Simulation summary

According to r2SCAN meta-GGA, the gallium aluminum sulfide GaAlS3 [R32] has a unit-cell edge length a of 6.091 Å, a c lattice constant of 16.51 Å, a mass per unit volume of 3.624 g/cc and an average distance from each atom to its closest neighbor of 2.384 Å. At the r2SCAN meta-GGA level, intermetallic Ta4NbW [C2/m] shows a unit-cell edge length a of 10.39 Å, a lattice parameter b of 3.265 Å, a c lattice constant of 6.576 Å, a mass per unit volume of 15.71 g/cc, an average distance from each atom to its closest neighbor of 2.800 Å and a lattice angle β of the conventional cell of 108.5 degrees. According to r2SCAN meta-GGA, the manganese vanadium fluoride MnVF6 [R-3] (remark: doubtful: two programs disagree under PBEsol) has a unit-cell edge length a of 5.040 Å and a c lattice constant of 13.64 Å. At the r2SCAN meta-GGA level, Al2InNP2 [Imm2] (pressurized to 8 GPa) shows a unit-cell edge length a of 3.682 Å, a lattice parameter b of 10.84 Å, a c lattice constant of 5.135 Å, a mass per unit volume of 3.966 g/cc, an average distance from each atom to its closest neighbor of 2.056 Å and a shortest bond length from In to its first coordination sphere of 2.201 Å. At the r2SCAN meta-GGA level, the calcium platinum nitride CaPtN [P4_2/mmc] ((110) plane strained biaxially by +1.5%) shows a unit-cell edge length a of 3.782 Å, a c lattice constant of 7.158 Å, a mass per unit volume of 8.087 g/cc, an average distance from each atom to its closest neighbor of 2.128 Å, a shortest bond length from N to its first coordination sphere of 1.891 Å and a maximum first-shell bond length around nitrogen of 1.891 Å. According to r2SCAN meta-GGA, intermetallic MnCoNi4 [Pmm2] (pressurized to 5 GPa) has a unit-cell edge length a of 2.512 Å, a lattice parameter b of 3.454 Å, a c lattice constant of 7.485 Å, a mass per unit volume of 8.914 g/cc, an average distance from each atom to its closest neighbor of 2.444 Å and a shortest bond length from Mn to its first coordination sphere of 2.501 Å. As measured, MgCu2SnSe4 (tetragonal, I-42m) has a density of 5.197 g/cm³ (polycrystal, calculated from X-ray cell). At the r2SCAN meta-GGA level, MgCu2SnSe4 [P-42m] shows a unit-cell edge length a of 5.795 Å, a c lattice constant of 5.715 Å, a mass per unit volume of 5.070 g/cc and an average distance from each atom to its closest neighbor of 2.461 Å. At the r2SCAN+D3(BJ) level, In3Ga5Se5S3 [P3m1] (at 1 GPa) shows a unit-cell edge length a of 3.770 Å, a c lattice constant of 31.69 Å, a mass per unit volume of 5.041 g/cc, an average distance from each atom to its closest neighbor of 2.467 Å, a shortest bond length from Ga to its first coordination sphere of 2.381 Å and a maximum first-shell bond length around gallium of 2.595 Å. Measurements on YScO3 (Pnma) find a density of 4.931 g/cm³ (perovskite, from unit-cell volume). According to r2SCAN meta-GGA, YScO3 [Pnma] has a unit-cell edge length a of 5.713 Å, a lattice parameter b of 7.911 Å, a c lattice constant of 5.421 Å, a mass per unit volume of 4.931 g/cc, an average distance from each atom to its closest neighbor of 2.116 Å and a minimum nearest-neighbour distance for Sc of 2.078 Å. According to r2SCAN meta-GGA, calcium hexafluoroplumbate [R-3] (remark: doubtful: two programs disagree under PBEsol) has a unit-cell edge length a of 5.521 Å and a c lattice constant of 15.37 Å. According to r2SCAN meta-GGA, Al2In2N3P [Cm] (+1.5% uniaxial deformation along [001]) has a unit-cell edge length a of 12.75 Å, a lattice parameter b of 3.487 Å, a c lattice constant of 6.129 Å, a mass per unit volume of 4.869 g/cc, an average distance from each atom to its closest neighbor of 2.023 Å and a shortest bond length from P to its first coordination sphere of 2.273 Å. At the r2SCAN meta-GGA level, Nb3W2Mo4 [P-3m1] shows a unit-cell edge length a of 4.511 Å, a c lattice constant of 8.353 Å, a mass per unit volume of 11.62 g/cc and an average distance from each atom to its closest neighbor of 2.747 Å. Experimentally, unstrained PbTiO3 (tetragonal perovskite, P4mm) has a = 3.899, c = 4.153 Å (298 K). Experimentally, unstrained PbTiO3 (tetragonal, P4mm) has a density of 7.95 g/cm³ (single crystal, 293 K). According to r2SCAN meta-GGA, tetragonal lead titanate (+1.5% uniaxial deformation along [110]) has a unit-cell edge length a of 3.907 Å, a mass per unit volume of 7.817 g/cc, an average distance from each atom to its closest neighbor of 2.005 Å, a shortest bond length from Pb to its first coordination sphere of 2.512 Å and a maximum first-shell bond length around lead of 2.824 Å. In the lab, unstrained MnPd (P4/mmm) shows a = 2.877, c = 3.585 Å (diffraction). At the r2SCAN meta-GGA level, L10 MnPd (+2% uniaxial deformation along [001]) shows a unit-cell edge length a of 2.867 Å, a c lattice constant of 3.630 Å, a mass per unit volume of 8.984 g/cc, an average distance from each atom to its closest neighbor of 2.721 Å, a shortest bond length from Pd to its first coordination sphere of 2.721 Å and a maximum first-shell bond length around palladium of 2.867 Å. Measurements on unstrained Sr3V2O8 (R-3m) find a = 5.62, c = 20.113 Å (powder, 295 K, X-ray diffraction). According to r2SCAN meta-GGA, Sr3V2O8 [R-3m] (-2.4% biaxial strain in the (0001) plane) has a unit-cell edge length a of 5.475 Å, a c lattice constant of 20.43 Å, a mass per unit volume of 4.628 g/cc, an average distance from each atom to its closest neighbor of 1.884 Å, a shortest bond length from V to its first coordination sphere of 1.700 Å and a maximum first-shell bond length around vanadium of 1.703 Å. In experiments on MgH2 (P42/mnm), a = 4.518, c = 3.023 Å (300 K, synchrotron powder XRD) and the density is 1.45 g/cm³ (tetragonal, 298 K). At the r2SCAN meta-GGA level, alpha-magnesium hydride [P4_2/mnm] shows a unit-cell edge length a of 4.472 Å, a c lattice constant of 2.989 Å, a mass per unit volume of 1.462 g/cc, an average distance from each atom to its closest neighbor of 1.927 Å and a minimum nearest-neighbour distance for Mg of 1.927 Å. In the lab, TiSi2 (Fddd) shows a = 4.8, b = 8.268, c = 8.552 Å (diffraction, on the paper's own axes). In the lab, unstrained TiSi2 (C54, Fddd) shows a density of 4.04 g/cm³. At the r2SCAN meta-GGA level, C54 TiSi2 [Fddd] (-2.4% biaxial strain in the (001) plane) shows a unit-cell edge length a of 4.662 Å, a lattice parameter b of 8.028 Å, a c lattice constant of 8.578 Å, a mass per unit volume of 4.305 g/cc, an average distance from each atom to its closest neighbor of 2.522 Å and a shortest bond length from Ti to its first coordination sphere of 2.541 Å. At the r2SCAN meta-GGA level, orthorhombic yttrium indium oxide (pressurized to 4.5 GPa) shows a unit-cell edge length a of 5.787 Å, a lattice parameter b of 7.994 Å, a c lattice constant of 5.443 Å, a mass per unit volume of 6.640 g/cc, an average distance from each atom to its closest neighbor of 2.150 Å and a shortest bond length from In to its first coordination sphere of 2.120 Å. At the r2SCAN+rVV10 level, O3PdTe [P2_1/m] shows a unit-cell edge length a of 3.885 Å, a lattice parameter b of 6.245 Å, a c lattice constant of 6.397 Å, a mass per unit volume of 6.191 g/cc, an average distance from each atom to its closest neighbor of 1.929 Å and a lattice angle β of the conventional cell of 102.9 degrees. At the r2SCAN meta-GGA level, the palladium germanide Pd4Ge [P2/m] shows a unit-cell edge length a of 4.040 Å, a lattice parameter b of 3.929 Å, a c lattice constant of 5.370 Å, a mass per unit volume of 10.47 g/cc, an average distance from each atom to its closest neighbor of 2.477 Å and an average bond length from Pd to its 2 closest atoms of 2.480 Å. At the r2SCAN meta-GGA level, Al3BiIn3P5 [Cm] shows a unit-cell edge length a of 15.25 Å, a lattice parameter b of 4.106 Å, a c lattice constant of 9.835 Å, a mass per unit volume of 4.415 g/cc, an average distance from each atom to its closest neighbor of 2.450 Å and a lattice angle β of the conventional cell of 105.5 degrees. In the lab, AuCu (tetra-auricupride, P4/mmm) shows a density of 15.03 g/cm³. At the r2SCAN meta-GGA level, intermetallic AuCu [P-6m2] shows a unit-cell edge length a of 2.837 Å, a c lattice constant of 4.275 Å, a mass per unit volume of 14.52 g/cc and an average distance from each atom to its closest neighbor of 2.693 Å. According to r2SCAN meta-GGA, Ta2Nb2Pt [Cm] (+2.4% uniaxial strain along [010]) has a unit-cell edge length a of 10.02 Å, a lattice parameter b of 3.482 Å, a c lattice constant of 7.085 Å, a mass per unit volume of 14.10 g/cc, an average distance from each atom to its closest neighbor of 2.817 Å and a shortest bond length from Pt to its first coordination sphere of 2.842 Å. In the lab, unstrained LaRhP (I41md) shows a = 4.185 Å. According to r2SCAN meta-GGA, the lanthanum rhodium phosphide LaRhP [I4_1md] (-2.4% uniaxial deformation along [110]) has a unit-cell edge length a of 4.110 Å, a c lattice constant of 14.49 Å, a mass per unit volume of 7.407 g/cc, an average distance from each atom to its closest neighbor of 2.620 Å, a shortest bond length from P to its first coordination sphere of 2.387 Å and a maximum first-shell bond length around phosphorus of 2.408 Å.